Computed values

* In5GaP5As (P3m1): PBEsol volume 25 Å³/atom
* CClF3 (Cmc21), at 1 GPa: LDA volume 12 Å³/atom
* CsCl-type cobalt monosilicide (Pm-3m), +1% uniaxial strain along [111]: PET-OMat-S (machine-learned potential) volume 11 Å³/atom
* SrLuF₅ (Immm): PET-MAD-S 1.6 (machine-learned potential) volume 19 Å³/atom
* BaSrTiRuO6 (F-43m), +3% uniaxial strain along [111]: r²SCAN volume 13 Å³/atom
* VCo4Ga3 (Cmmm), Cmmm order with 33% unlike pairs: PBEsol volume 12 Å³/atom
* Hf₅Si₂N₃ (R-3m): N12 volume 14 Å³/atom
* wurtzite-stannite Cu2CdGeS4 (Pmn21), +1.6% uniaxial strain along [001]: PET-OMAD-S (machine-learned potential) volume 19 Å³/atom [observed: unstrained Cu2CdGeS4 (Pmn21): volume = 19.85 Å³/atom (diffraction)]
* Sb₂Si₃S₉ (P6₃/m), +1% biaxial strain in the (0001) plane: PET-MAD-S 1.6+D3(BJ) (machine-learned potential) volume 26 Å³/atom
* Y₃PdNiCuSi₃ (P-6), -1.2% biaxial strain in the (0001) plane: CHGNet 0.3.0 (machine-learned potential) volume 18 Å³/atom
* Ag₂Cu₇ (P-31m): r²SCAN volume 13 Å³/atom
* SnMoTe₄ (Cm): rev-vdW-DF2 volume 29 Å³/atom
* TeSe (Fm-3m): PBEsol volume 26 Å³/atom
* In₇N₂P₅ (I-4m2): PBEsol volume 22 Å³/atom
* Cd₂Hg₂Te₃S (P1): PET-OMAD-S (machine-learned potential) volume 32 Å³/atom
* BaSrPbRuO₆ (F-43m): PBEsol (remark: not the ground state) volume 14 Å³/atom